rhombohedral GaS in R3m ([0001] axis strained uniaxially by +3.6%) was studied in DFT-PBE, where its mean electron effective mass equals 0.47 electron masses.
Within AM05, Mg2CdZnO4 in Pm (+1.12% shear strain between [001] and [010]) is found to have an energy relative to the unstrained cell of 0.151 meV/atom and a shear stress of 0.334 GPa.
trigonal CSi in P3m1 was studied in DFT (r2SCAN), where its density equals 3.224 g/cm³, its mean distance to the nearest neighbour equals 1.884 Å, its lattice constant a equals 3.077 Å, its lattice constant c equals 12.59 Å and its shortest distance from Si to another atom equals 1.884 Å. When CSi (α, P63mc) is measured, the density is 3220 kg/m³ (298 K).
laffittite (AgAsHgS3) ((001) biaxial strain, ε = +0.5%) was studied in mBJ, where its hole mass (harmonic mean over directions) equals 1.356 m_e.
Within DFT-PBEsol, NiAs-type BaO (remark: without LO-TO splitting) is found to have a highest zone-center phonon frequency of 427 cm⁻¹. Measurements on BaO (Fm-3m) find a highest zone-centre phonon of 146 cm⁻¹ (infrared TO mode).
Within rev-vdW-DF2, rhombohedral AlGaNSb in R3m is found to have a density of states within about 0.2 eV of the Fermi level of 0.245 states/eV per atom.
W2Mo2SeS7 in Cm (+3% biaxial strain in the (100) plane) was studied in PET-OMat-S+D3(BJ) (machine-learned potential), where its volume equals 18.7 Å³ per atom.
Within SevenNet-0 (machine-learned potential), Pb2ZrRuO6 in C2/m is found to have a bulk modulus of 162 GPa.
Within DFT-PBEsol, PdAuPb4 in I422 (+2.4% biaxial strain in the (001) plane) is found to have a calculated band gap of 0.00 eV.
Within DFT-PBE, cubic Ti in Fm-3m is found to have a density of 4.572 g/cm³, a mean distance to the nearest neighbour of 2.908 Å, a lattice constant a of 4.112 Å and a mean distance from the Ti site to its 12 nearest neighbours of 2.908 Å. When Ti (P63/mmc) is measured, the density is 4.5 g/cm³ (298 K). When Ti (fcc, Fm-3m) is measured, a = 4.116 Å (film, nanostructure, nanocrystalline, ECR plasma sputtered on NaCl, X-ray and electron diffraction).
Sr2ZrTiO6 in Fm-3m was studied in DFT-PBEsol (remark: doubtful), where its hole mass (harmonic mean over directions) equals 1.209 m_e.
Within PET-OMAD-S (machine-learned potential), 4H-Ge (under biaxial strain of -4.5% in the (0001) plane, other dimensions fixed) (remark: without LO-TO splitting) is found to have a highest zone-center phonon frequency of 315 cm⁻¹. As measured, unstrained Ge (diamond, Fd-3m) has a highest zone-centre phonon of 300.6 cm⁻¹ (Raman).